Within HSEsol, RbCoF3 (Pm-3m) is found to have an E_form of -2.68 eV/atom.
Within MS2, AlB2-type MgB2 (P6/mmm) is found to have an E_form of -0.16 eV/atom. Experiment gives it a formation enthalpy of -55.66 kJ/mol (calorimetry).
pyrite-type platinum diantimonide was studied in PBE, where its E_form equals -0.46 eV/atom. In experiments on it, the formation enthalpy is -159.6 kJ/mol (powder, high-temperature direct synthesis calorimetry).
Within r2SCAN+U, spinel cobaltosic oxide is found to have an E_form of -1.31 eV/atom. Experimentally, it has a formation enthalpy of -892 kJ/mol (cubic).
Within BLYP, rock-salt VO (Fm-3m) is found to have an E_form of -1.79 eV/atom. Experimentally, VO (Fm-3m) has a formation enthalpy of -100 kcal/mol (298 K).
YAg2 (I4/mmm, no. 139) was studied in revPBE, where its E_form equals -0.33 eV/atom. Experimentally, YAg2 (I4/mmm) has a formation enthalpy of -79.8 kJ/mol (high-temperature direct synthesis calorimetry).
YRh2 (Fd-3m, no. 227) was studied in revPBE+D3, where its E_form equals -0.72 eV/atom. Measurements on it find a formation enthalpy of -196 kJ/mol, or -0.678 eV per atom (by direct-synthesis calorimetry).
Within HSE06, geikielite (magnesium titanium trioxide) is found to have an E_form of -3.10 eV/atom. In the lab, it shows a formation enthalpy of -1570 kJ/mol (298 K, Kubaschewski's thermochemical tables).
monoclinic chromous sulfide was studied in r²SCAN, where its E_form equals -0.88 eV/atom. In experiments on CrS (C2/c), the formation enthalpy is -155.65 kJ/mol, or -0.8066 eV/atom (monoclinic, 298 K).
Within r²SCAN, dineodymium tritelluride (Pnma, no. 62) is found to have an E_form of -1.74 eV/atom. In experiments on Nd2Te3 (phase not stated), the formation enthalpy is -190 kcal/mol (298 K).
Within r2SCAN+rVV10, corrected for spin-orbit coupling, tetragonal TlS (I4/mcm) is found to have an E_form of -0.28 eV/atom. Experimentally, it has a formation enthalpy of -52.72 kJ/mol (298 K).
Tl2CeP2S7 (P21/c, no. 14) was studied in HSE06, corrected for spin-orbit coupling, where its E_form equals -0.86 eV/atom.